NaGaAs (C2/m), (001) surface, 14.2 Å film; DFT-HSE06; computed minimum direct band gap: 1.222 eV
K<sub>2</sub>HTiF<sub>7</sub> (P2<sub>1</sub>/m, no. 11); GAM; computed widest gap in the density of states around E<sub>F</sub>: 4.891 eV; computed energy separation between the highest filled and lowest empty states: 4.891 eV
ordered Sr<sub>0.8</sub>Ca<sub>0.2</sub>S(100) slab (I4/mmm, no. 139), film thickness 6.3 Å; HISS; VBM depth below vacuum: 4.60 eV
InIr<sub>2</sub>Nb<sub>2</sub>(100) slab (P4/mbm, no. 127), film thickness 11.5 Å; DFT-HSE06; density of states within about 0.2 eV of the Fermi energy: 0.559 states/eV per atom
InZnRhSr(11-20) slab (R3m, no. 160), film thickness 8.8 Å; DFT-HSE06; density of states within about 0.2 eV of the Fermi energy: 0.549 states/eV per atom
Sn<sub>2</sub>Ni<sub>8</sub>Sb(001) slab (Immm, no. 71), film thickness 5.5 Å; DFT-r2SCAN; WF: 4.55 eV
B2 InRh; DFT-r2SCAN; density of states within about 0.4 eV of the Fermi energy: 0.486 states/eV per atom
Mn2FeAs (F-43m); DFT-PBEsol; density of states within about 0.2 eV of the Fermi energy: 0.776 states/eV per atom; Fermi-surface average of v<sub>F</sub>: 1.688 10⁵ m/s; near-E<sub>F</sub> spin polarization: 96.83 %; Voigt–Reuss–Hill shear modulus: 88.43 GPa; polycrystalline Young's modulus (Hill): 235.8 GPa; elastic constant C<sub>11</sub>: 305.1 GPa
SbBO<sub>3</sub>, 2D sheet; HISS; VBM depth below vacuum: 7.19 eV
K2NiF4-type Ca<sub>2</sub>GeO<sub>4</sub> (I4/mmm, no. 139); MACE-MPA-0 (machine-learned potential); atomic volume: 12.1 A^3/atom; vs lab value: Ca2GeO4 (Pnma): volume 14.46 Å³/atom (295 K, diffraction)
MoNi2Si3 (R3m), Sb substituting for Si (site 2 of 3), 1 in 12; DFT-PBEsol; density of states within about 0.4 eV of the Fermi energy: 0.512 states/eV per atom
TiLiSi<sub>2</sub>O<sub>6</sub> (C2/c, no. 15); DFT-r2SCAN; atomic volume: 10.5 A^3/atom
IrPTe(010) slab (Pca2<sub>1</sub>, no. 29), film thickness 18.2 Å; rev-vdW-DF2; VBM depth below vacuum: 5.18 eV
CdCaBaPAs (Cmc2<sub>1</sub>, no. 36); MS0 (remark: doubtful); conduction-band effective mass: 0.38 m_e
PtSeTe (P21/m), (001) surface, 13.6 Å film; DFT-r2SCAN; WF: 4.97 eV
Sn<sub>4</sub>Cu<sub>2</sub>Ni(001) slab (C2/m, no. 12), film thickness 5.1 Å; DFT-PBEsol; computed E<sub>g</sub>: 0.00 eV
TiIn<sub>2</sub>CaO<sub>6</sub> (R3, no. 146), neutral oxygen monovacancy (VO) (3-fold site), pure-element reservoirs, 40-atom supercell; DFT-r2SCAN; ΔE<sub>f</sub>: 4.80 eV
ordered Hg<sub>0.5</sub>Zn<sub>0.5</sub>S(010) slab (Pmc2<sub>1</sub>, no. 26), film thickness 20.7 Å; TASK; VBM depth below vacuum: 5.94 eV
CeTeCl(100) slab (P4/nmm, no. 129), film thickness 4.4 Å; PBEsol+SOC; E<sub>surf</sub>: 0.34 J/m2
Ca2Ag2BiSb (Pmc21); DFT-r2SCAN; ρ<sub>calc</sub>: 6.731 g/cm³; ⟨d<sub>NN</sub>⟩: 2.997 Å; unit-cell edge length a: 4.625 Å; unit-cell parameter b: 8.591 Å; c: 7.782 Å; average bond length from Sb to its 9 closest atoms: 3.092 Å
VLuO<sub>4</sub> (C2/c, no. 15), rhenium-on-lutetium substitution (Re<sub>Lu</sub>), 1/4 substitution; DFT-PBEsol; computed energy separation between the highest filled and lowest empty states: 0.000 eV
WZnCd<sub>2</sub>O<sub>6</sub>(010) slab (P2<sub>1</sub>/c, no. 14), film thickness 5.5 Å; DFT-r2SCAN; E<sub>surf</sub>: 0.78 J/m2
IrNi7GeSi7 (Pm), Au substituting for Ni (site 7 of 7), 1 in 14; DFT-PBEsol; density of states within about 0.4 eV of the Fermi energy: 0.281 states/eV per atom
SbSeCl (R-3m), sheet, 5 layers; DFT (LDA); computed E<sub>g</sub>: 0.77 eV